Simulation summary

With DFT-PBE, we obtain for Cd₂STe [P4/mmm] a density of states within about 0.2 eV of the Fermi level of 0.230 states/eV per atom and a mean Fermi velocity of 4.927 10⁵ m/s.
Calculations on GdCo₈Zn₃ [R3m] with PBE+U yield a lattice constant a of 4.805 Å and a lattice constant c of 24.13 Å.
Calculations on K2SBr3I3 [R3m] with PET-OMat-S (machine-learned potential) yield a volume of 37.0 Å³/atom.
Calculations on BaCaHf₂O₆ [P4/mmm] with DFT-r2SCAN (remark: doubtful: it includes the strain energy of another functional's geometry) yield a formation energy of -3.66 eV/atom.
Calculations on Sn3Ge3N8 [R3] with vdW-DF-cx (remark: doubtful) yield a hole mass (harmonic mean over directions) of 1.698 m_e.
Calculations on CoAuGeSi [Pmn21] with rev-vdW-DF2 yield a density of states within about 0.2 eV of the Fermi level of 0.379 states/eV per atom.
With DFT-PBEsol, we obtain for CdAgCu [Imma] (+2% (010) biaxial strain) a density of states within about 0.2 eV of the Fermi level of 0.354 states/eV per atom, an energy relative to the unstrained cell of 4.088 meV/atom and a mean in-plane stress, positive in tension of 2.024 GPa.
With DFT-PBE, we obtain for Ba₂ZrNbO₆ [P4/mmm] a formation energy of -3.05 eV/atom.
Calculations on In5GaAs6 [P-4m2] (at 1.5 GPa) with optB88-vdW (remark: without LO-TO splitting) yield a highest zone-center phonon of 251 cm-1.
With DFT-PBE, we obtain for GaS [I4/mcm] a calculated band gap of 0.30 eV. Experimentally, GaS (P63/mmc) has a band gap of 2.53 eV.
With PBE+D3(BJ), we obtain for VPt2Se4Te2 [C2/m] (-1.6% uniaxial strain along [010]) a magnetic moment of 0.18 μB/atom.
Calculations on MgGeN₂ [R3m] with vdW-DF-cx yield a volume of 12.4 Å³/atom.
Calculations on Sc₆Y₂CN [Fm-3m] (using the Sc₆In₂CN cell parameters) with DFT-PBE yield a density of states within about 0.2 eV of the Fermi level of 1.507 states/eV per atom.
Calculations on Al₂CS [R3m] (-3% (0001) biaxial strain) with MACE-MPA-0+D3(BJ) (machine-learned potential) yield an energy relative to the unstrained cell of 29.46 meV/atom and a mean in-plane stress, positive in tension of -11.23 GPa.
Calculations on Sb₄S₃Te₃ [C2/m] (+1% (001) biaxial strain) with PBE+D3(BJ) yield a lattice constant a of 20.34 Å, a lattice constant b of 4.113 Å, a lattice constant c of 6.858 Å, a density of 5.613 g/cm³, a mean distance to the nearest neighbour of 2.770 Å and a shortest distance from Sb to its first shell of neighbours of 2.590 Å.
With DFT (LDA), we obtain for 2H-VSe₂ [P6₃/mmc] (using the TaSe₂ cell parameters) (remark: doubtful) a density of states within about 0.2 eV of the Fermi level of 0.580 states/eV per atom and a spin polarisation near the Fermi level of -36.34 %.
Calculations on Zn₂SeTe [P3m1] with Stillinger-Weber (force field) yield a volume of 25.6 Å³/atom.
Calculations on In₄Ga₃AlN₈ [P-4] with DFT (LDA) yield a hole mass (harmonic mean over directions) of 0.216 m_e.
Calculations on trigonal Te with PBE+D3(BJ) yield a bulk modulus of 37 GPa. As measured, it has a bulk modulus of 23 GPa (298 K, isothermal).
Calculations on TaSnSe₄ [P-3m1] with r2SCAN+rVV10 yield a volume of 24.2 Å³/atom.
Calculations on a nanosheet of SnBi₂Te₄ with DFT-PBE yield an electron affinity of 4.40 eV.
Calculations on a sheet of Bi2InSbTe6 (+1% biaxial strain in its plane) with DFT-PBE yield a mean distance to the nearest neighbour of 3.047 Å, a height between the outermost atoms of 7.373 Å, a shortest distance from Sb to its first shell of neighbours of 2.966 Å and a longest distance from Sb to its first shell of neighbours of 3.257 Å.
Calculations on a nanosheet of InGaSe₂ with DFT-PBE yield a mean in-plane Young's modulus of the sheet of 54.38 N/m.
Calculations on NaMnAs [P4/nmm] with DFT-HSE06 yield a calculated smallest direct gap of 1.878 eV and a largest spin moment on one atom of 4.102 μB. Experiment gives it an ordered moment of 4.01 μB (PbFCl type, for Mn, extrapolated to 0 K).
Calculations on Sn₃SiO₈ [Cmmm] with PBE0@PBE yield a calculated smallest direct gap of 3.578 eV.
Calculations on FeB₄ [Pnnm] with DFT-PBE yield a formation energy of -0.17 eV/atom.
With vdW-DF-cx, we obtain for ZnPbSe2 [P4mm] (at 2 GPa) a volume of 24.8 Å³/atom.
Calculations on hcp Y (-1.2% (0001) biaxial strain) with DFT-PBEsol yield a lattice constant a of 3.550 Å, a lattice constant c of 5.632 Å, a density of 4.803 g/cm³, a mean distance to the nearest neighbour of 3.483 Å, a shortest distance from Y to its first shell of neighbours of 3.483 Å and a longest distance from Y to its first shell of neighbours of 3.550 Å. Experiment gives unstrained Y (α, hcp, P63/mmc) a density of 4.469 g/cm³. Experiment gives unstrained Y (α-Y, Mg type, P63/mmc) a = 3.648, c = 5.732 Å.
With DFT-PBEsol, we obtain for AgO [P42/mmc] (-0.8% biaxial strain in the (001) plane) a lattice constant a of 3.201 Å, a lattice constant c of 5.524 Å, a density of 7.269 g/cm³, a mean distance to the nearest neighbour of 2.114 Å, a shortest distance from O to its first shell of neighbours of 2.114 Å and a longest distance from O to its first shell of neighbours of 2.114 Å. As measured, unstrained AgO (P21/c) has a density of 7.483 g/cm³ (298 K).
Calculations on AlTaO₄ [I-4m2] with MACE-MPA-0 (machine-learned potential) yield a volume of 11.8 Å³/atom. When AlTaO4 (C2/m) is measured, the volume is 11.73 Å³/atom (diffraction).
Calculations on ScAlO3 [R32] (R32 order with 75% unlike pairs) with DFT-PBEsol yield a lattice constant a of 5.064 Å, a lattice constant c of 13.57 Å, a density of 3.965 g/cm³ and a mean distance to the nearest neighbour of 1.956 Å. Experiment gives ScAlO3 (perovskite, Pnma) a density of 4.28 g/cm³.
With LAK, we obtain for YAlO₃ [Imma] (+1.5% uniaxial deformation along [001], cell otherwise fixed) an electron effective mass of 0.83 m_e.